Computed values

Compound & Space group & Case & Functional & Result & experimental value \\
\hline
tetragonal CrPt₂Zn & P4/mmm & - & GGA-PBEsol & volume per atom 14 Å3/atom & - \\
rhombohedral Bi₄O₃Te₃ & R3m & - & rev-vdW-DF2 & calculated bandgap energy 0.3 eV & - \\
tetragonal Ca₂MgCu₄Ga₃ & P4̄m2 & - & DFT-LDA & density of states N(E) averaged over approximately E_F ± 0.2 eV 0.454 states/eV per atom & - \\
trigonal Ta₃Ir₃Cu₄ & P3m1 & - & GGA-PBEsol & heat of formation 0.1 eV atom⁻¹ & - \\
Ag & Fm-3m & - & GGA-PBEsol & transverse sound velocity v_t of the polycrystalline aggregate 1.809 km/s; elastic Debye temperature θ_D 237.6 K & transverse speed of sound = 1.6 km/s (isotropic), Debye temperature = 215 K (fcc) \\
Co4IrPtNi2Al8 & Fmm2 & - & MACE-MPA-0 (machine-learned potential) & isotropic shear modulus μ (Hill approximation) 79.30 GPa; isotropic Young's modulus in the Voigt–Reuss–Hill (VRH) scheme 209.1 GPa; Voigt-Reuss-Hill Poisson ratio ν_VRH 0.319; polycrystalline longitudinal elastic wave velocity v_l 6.105 km/s; transverse sound velocity v_t of the polycrystalline aggregate 3.151 km/s; elastic Debye temperature θ_D 453.4 K & - \\
monoclinic BeP₂ & P2₁/c & at 2.5 GPa & r²SCAN & hole effective mass (harmonic mean over directions) 0.415 m_e & - \\
NaBrF2 & R-3m & - & WC & volume per atom 19 Å3/atom & - \\
orthorhombic Ba₂Ca₂ZnCu & Amm2 & - & r²SCAN & density of states N(E) averaged over approximately E_F ± 0.2 eV 0.966 states/eV per atom & - \\
tetragonal Hf₂Ru₃N₅ & I4/mmm & - & SevenNet-0 (machine-learned potential) & volume per atom 11 Å3/atom & - \\
AuC6F5 & Cmcm & - & rev-vdW-DF2 & median of the energy distribution of optical transitions 4.968 eV & - \\
rhombohedral Pt & R3̄m & - & MS-B86bl & volume per atom 15 Å3/atom & Pt (Fm-3m): volume = 15.09 Å³/atom (diffraction) \\
monoclinic ordered Cu₂GeSe₁.₅S₁.₅ & Pm & - & GGA-PBEsol & reflectivity R(λ = 589 nm) 10.90 %; real part of the complex refractive index at 589 nm 1.651; imaginary part of the refractive index at 589 nm 0.619; real part of the complex refractive index at 193 nm 2.100; imaginary part of the refractive index at 193 nm 1.797 & - \\
tetragonal Ti₂NbCu₆Al₃ & P4/mmm & -1.5% biaxial strain in the (001) plane, other dimensions held & HSE & calculated bandgap energy 0.0 eV & - \\
MoP2 & Pa-3 & - & r²SCAN & heat of formation 0.1 eV atom⁻¹ & - \\
CrTi2NbN4 & R3m & - & GGA-PBEsol & volume per atom 9 Å3/atom & - \\
tetragonal AuInS₂ & P4₂/m & +0.5% biaxial strain in the (001) plane & CHGNet 0.3.0 (machine-learned potential) & volume per atom 31 Å3/atom & - \\
orthorhombic YCo & Cmcm & -2% uniaxial strain along [100] & HSE & calculated bandgap energy 0.0 eV & - \\
V3Cr3Sb2 & R32 & - & PET-MAD-S 1.6 (machine-learned potential) & volume per atom 14 Å3/atom & - \\
rhombohedral Sr₂TeI₂ & R3̄m & - & PBEsol+D3(BJ) & B_0 22 GPa & - \\
trigonal ordered WS₀.₅SeTe₀.₅ & P3m1 & - & DFT-LDA & calculated bandgap energy 0.7 eV & - \\
tetragonal Mg₅PdIn₂ & I4/mmm & +1% biaxial strain in the (001) plane, other dimensions held & r²SCAN & energy relative to the unstrained structure 1.586 meV/atom; direction-averaged in-plane stress σ_ip (positive for tension) 1.294 GPa & - \\
MgZn3SeTe3 & Amm2 & - & GGA-PBEsol & volume per atom 28 Å3/atom & - \\
zinc-blende CdS & - & - & HSE & volume per atom 25 Å3/atom & volume = 24.81 Å³/atom (diffraction) \\